Simulation summary

rev-vdW-DF2 run on ZrSnS2Se2 [P2/m, #10], two-dimensional crystal, 2 layers finished: average DOS within approximately ±0.2 eV of the Fermi level = 0.194 states/eV per atom
DFT-PBEsol run on Mg2Bi (0 1 0) surface [Amm2, #38], 3.5 Å film (remark: doubtful) finished: workfunction = 3.9 eV
PET-MAD-S 1.6 (machine-learned potential) run on Th4AsP3 [Im-3m], Si substituting for As, 1 in 4 finished: substitution energy E_sub = 1.5 eV
WC run on TaW2 (0 0 1) surface [Fmmm, #69], 20.3 Å film (remark: doubtful: it includes the strain energy of another functional's geometry) finished: surface energy = 3.6 J m-2
DFT-PBE run on ZrWN2O2 (0 1 0) surface [Pc, #7], 5.1 Å film finished: E_vac − E_VBM = 7.2 eV
DFT-PBEsol run on Y4AgHg2In [R-3m], (11-20) surface, 12.9 Å film finished: surface energy = 1.0 J m-2
DFT-PBEsol run on Mg2Pb [Fm-3m], (111) surface, 15.9 Å film finished: average DOS within approximately ±0.2 eV of the Fermi level = 0.084 states/eV per atom
HSE06@PBE run on monoclinic GaAlO3 (1 0 0) surface [C2/m, #12], 11.5 Å film finished: calculated energy gap = 5.2 eV; vs observed: GaAlO3 (alloy, R-3c): band gap = 6.45 eV (film, XPS energy-loss onset)
DFT-PBE run on Al6As2PSb3 [Cm], (010) surface, 6.2 Å film (remark: doubtful) finished: workfunction = 5.1 eV
DFT-PBEsol run on In2GaSb2As (0 1 0) surface [Cm, #8], 9.0 Å film finished: electron affinity (EA) = 3.8 eV
DFT-PBE run on HfZrO4 [I41/a] finished: formation energy referenced to the P42/nmc phases of HfO2 and ZrO2 = 0.650 meV atom⁻¹
PBE+U run on HfTiGe2O8 [Immm, #71] finished: direction-averaged hole mass m_h (harmonic mean) = 1.797 m0
DFT-PBE run on Pb5S4Se [R-3m, #166] (remark: doubtful) finished: direction-averaged hole mass m_h (harmonic mean) = 0.103 m0
DFT-PBE run on CdZnSnGeO6 [R3, #146] finished: average volume per atom = 12 Å^3/atom
PBE+D3(BJ) run on CdHgCl4 [C2/m, #12] finished: direction-averaged hole mass m_h (harmonic mean) = 1.280 m0
DFT-PBE run on NaLuO2 (0 0 1) surface [I4_1/amd, #141], 7.5 Å film finished: electron affinity (EA) = 1.5 eV